Simulation summary

When a neutral interstitial H atom in MgGaN (P4/nmm, no. 129) (24-atom supercell) is calculated with PBEsol, the maximum host-atom displacement is 0.304 Å.
We ran PBEsol on NaPb₃ (Pm3̄m, no. 221) and found that its volume per atom is 28.5 A^3/atom. Measurements on NaPb3 (Pm-3m) find a volume of 28.93 Å³/atom (diffraction).
When Br substituting for Se in beta-GaSe (P63/mmc) (under +2.4% of biaxial strain in the (0001) plane, 1 in 16) is calculated with r2SCAN+D3(BJ) (remark: doubtful: it includes the strain energy of another functional's geometry), the substitution energy is 1.03 eV.
We ran HSE06@PBE on the GaAlO₃(0001) surface (R3̄, no. 148) (thickness t = 8.9 Å) and found that its computed bandgap is 5.23 eV. As measured, GaAlO3 (alloy, R-3c) has a band gap of 6.45 eV (film, XPS energy-loss onset).
When a sheet of ZrTiSe2Te2 (Pm) (2 layers) is calculated with LDA (remark: doubtful), the density of states within about 0.2 eV of the Fermi energy is 0.281 states/eV per atom.
We ran PBEsol on a neutral Mg vacancy defect (site 4 of 7) in Mg₁₄MoGa (Amm2, no. 38) (32-atom supercell) and found that its density of states within about 0.4 eV of the Fermi energy is 0.550 states/eV per atom.
When Ag at the Zn position (site 2 of 3) in MgCd₂Zn₃O₆ (P3m1, no. 156) (1 in every 9 substituted) is calculated with LDA (remark: doubtful: it includes the strain energy of another functional's geometry), the substitution energy is 3.82 eV.
We ran PBE0@PBE on AlTaO₄ (aluminium tantalate) (C2/m, no. 12) and found that its computed bandgap is 6.74 eV.
We ran SevenNet-l3i5 (machine-learned potential) on IrNiGe₂ (Pmn2₁, no. 31) and found that its volume per atom is 14.9 A^3/atom.
When the (100) facet of HfTiO₄ (hafnium titanate) (Pmn2₁, no. 31) (thickness t = 5.8 Å) is calculated with PBEsol, the conduction band minimum below the vacuum level is 3.43 eV.
When the B1 yttrium mononitride(001) surface (thickness t = 9.7 Å) is calculated with LDA, the computed bandgap is 0.19 eV. Experiment gives bulk YN (Fm-3m) a band gap of 1.5 eV.
When Pb₃ZrHfTiO₉ (Pm, no. 6) is calculated with optB86b-vdW, the hole effective mass (harmonic mean over directions) is 0.557 m_0.
When the (111) facet of Mn (manganese metal) (Fm3̄m, no. 225) (thickness t = 10.1 Å) is calculated with RPBE (remark: doubtful: it includes the strain energy of another functional's geometry), the surface energy σ is 2.58 J m-2.
We ran PBE on the InAl₂N₂As(112̄0) surface (P3m1, no. 156) (thickness t = 8.7 Å) and found that its density of states within about 0.2 eV of the Fermi energy is 0.064 states/eV per atom.
We ran PBEsol on Au at the Pt position in RuIrPtNiAl₄ (Pmmm, no. 47) (1 in every 4 substituted) and found that its lattice parameter along the a axis is 3.011 Å, its unit-cell parameter b is 5.839 Å, its c-axis lattice parameter is 5.992 Å, its average distance from the dopant site to its 14 nearest neighbors is 2.813 Å and its change in average atomic volume is 0.717 %.
When the wurtzite aluminum antimonide(101̄0) surface (P6₃mc, no. 186) (thickness t = 3.8 Å) is calculated with HSE06@PBE, the ionization potential (IP) is 5.58 eV. Experimentally, AlSb (phase not stated) has an ionisation energy of 5.22 eV (photothreshold).
We ran LAK on Sn₇GeSi₄C₄ (Cm, no. 8) and found that its density of states within about 0.4 eV of the Fermi energy is 0.299 states/eV per atom.
When an In substitutional in silicon-II (x_In = 6.25%) is calculated with PBEsol (remark: doubtful), the density of states within about 0.4 eV of the Fermi energy is 0.335 states/eV per atom.
We ran PBE+D3(BJ) on the In₅P₂As₃(112̄0) surface (R3m, no. 160) (thickness t = 8.6 Å) (remark: doubtful: it includes the strain energy of another functional's geometry) and found that its surface energy σ is 0.71 J m-2.
We ran HSE06@PBE on a (100) slab of Al₂O₃ (aluminum oxide) (thickness of about 12 Å, with substitution of the outermost Al by Ga) and found that its ionization potential (IP) is 8.48 eV.
We ran PBE on W₂MoSi₆ (C2/m, no. 12) (remark: without LO-TO splitting) and found that its highest phonon wavenumber at q = 0 (without LO–TO splitting) is 433 cm-1.
When the SrAl₄(100) surface (I4/mmm, no. 139) (thickness t = 6.6 Å) is calculated with PBE+D3 (remark: doubtful), the density of states within about 0.2 eV of the Fermi energy is 0.555 states/eV per atom.
When a two-dimensional (2D) nanosheet of InS (indium monosulfide) (P6₃/mmc, no. 194) (2 ML) is calculated with PBE+D3, the ionization potential (IP) is 6.24 eV.
When the FeSi-type PtAl(001) surface (thickness t = 9.8 Å) is calculated with r2SCAN, the workfunction is 4.54 eV.